First-principles data

When La$_{2}$ScIr$_{4}$Si$_{3}$ (P-4m2) is calculated with r²SCAN, the modulus of elasticity in shear is 63.4 GPa, the E-modulus is 168 GPa, the Poisson's ratio is 0.32, the D$_{calc}$ is 10.6 g cm⁻³, the hydrostatic bulk modulus is 159 GPa and the universal anisotropy factor A$_{U}$ is 0.10. When Ta$_{2}$RuPdSn$_{2}$ (I-42d) is calculated with r²SCAN, the modulus of elasticity in shear is 70.7 GPa, the E-modulus is 186 GPa, the Poisson's ratio is 0.32, the D$_{calc}$ is 11.3 g cm⁻³, the hydrostatic bulk modulus is 171 GPa and the universal anisotropy factor A$_{U}$ is 0.05. When Ga$_{9}$As$_{8}$N (P31m) is calculated with r²SCAN, the modulus of elasticity in shear is 50.0 GPa, the E-modulus is 124 GPa, the Poisson's ratio is 0.24, the D$_{calc}$ is 5.40 g cm⁻³, the hydrostatic bulk modulus is 78.2 GPa and the universal anisotropy factor A$_{U}$ is 0.47. When Sc$_{8}$CTe$_{3}$Se$_{3}$ (R-3m) is calculated with r²SCAN, the modulus of elasticity in shear is 42.1 GPa, the E-modulus is 104 GPa, the Poisson's ratio is 0.23, the D$_{calc}$ is 4.71 g cm⁻³, the hydrostatic bulk modulus is 64.3 GPa and the universal anisotropy factor A$_{U}$ is 0.41. When CaY2Pt9 (R-3m) is calculated with r²SCAN, the modulus of elasticity in shear is 54.2 GPa, the E-modulus is 148 GPa, the Poisson's ratio is 0.36, the D$_{calc}$ is 14.8 g cm⁻³, the hydrostatic bulk modulus is 181 GPa and the universal anisotropy factor A$_{U}$ is 1.2. We ran r²SCAN on InNb$_{6}$Te$_{3}$Se$_{5}$ (P-6) and found that its modulus of elasticity in shear is 47.6 GPa, its E-modulus is 119 GPa, its Poisson's ratio is 0.25, its D$_{calc}$ is 7.33 g cm⁻³, its hydrostatic bulk modulus is 78.5 GPa and its universal anisotropy factor A$_{U}$ is 0.21. We ran r²SCAN on Hf$_{2}$Ir$_{3}$Al$_{9}$ (Cmcm) and found that its modulus of elasticity in shear is 107 GPa, its E-modulus is 263 GPa, its Poisson's ratio is 0.23, its D$_{calc}$ is 8.94 g cm⁻³, its hydrostatic bulk modulus is 163 GPa and its universal anisotropy factor A$_{U}$ is 0.02. When CuV$_{5}$O$_{12}$ (C2) is calculated with r2SCAN+U, the modulus of elasticity in shear is 32.9 GPa, the E-modulus is 85.6 GPa, the Poisson's ratio is 0.30, the D$_{calc}$ is 3.56 g cm⁻³, the hydrostatic bulk modulus is 71.1 GPa and the universal anisotropy factor A$_{U}$ is 0.24. In experiments on CdMoTeO6 (P-421m), the density is 5.59 g/cm³ (tetragonal, directly measured density). We ran r2SCAN+rVV10 on cadmium telluromolybdate (P-42$_{1}$m) and found that its modulus of elasticity in shear is 26.4 GPa, its E-modulus is 70.2 GPa, its Poisson's ratio is 0.33, its D$_{calc}$ is 5.76 g cm⁻³, its hydrostatic bulk modulus is 64.3 GPa and its universal anisotropy factor A$_{U}$ is 1.2. When Sr$_{4}$Pt$_{3}$Ga (Pmm2) is calculated with r²SCAN, the modulus of elasticity in shear is 21.2 GPa, the E-modulus is 55.3 GPa, the Poisson's ratio is 0.30, the D$_{calc}$ is 7.52 g cm⁻³, the hydrostatic bulk modulus is 46.4 GPa and the universal anisotropy factor A$_{U}$ is 0.12. We ran r²SCAN on Y$_{8}$PdCu$_{2}$ (C2/m) and found that its modulus of elasticity in shear is 19.0 GPa, its E-modulus is 51.0 GPa, its Poisson's ratio is 0.34, its D$_{calc}$ is 5.43 g cm⁻³, its hydrostatic bulk modulus is 52.4 GPa and its universal anisotropy factor A$_{U}$ is 2.4. In the lab, K2Mg(CO3)2 (R-3m) shows a density of 2.671 g/cm³ (single crystal) and a bulk modulus of 57 GPa (single crystal, synchrotron single-crystal XRD in a diamond-anvil cell). When potassium magnesium carbonate (R-3m) is calculated with r²SCAN, the modulus of elasticity in shear is 27.7 GPa, the E-modulus is 72.6 GPa, the Poisson's ratio is 0.31, the D$_{calc}$ is 2.80 g cm⁻³, the hydrostatic bulk modulus is 55.1 GPa and the universal anisotropy factor A$_{U}$ is 5.1.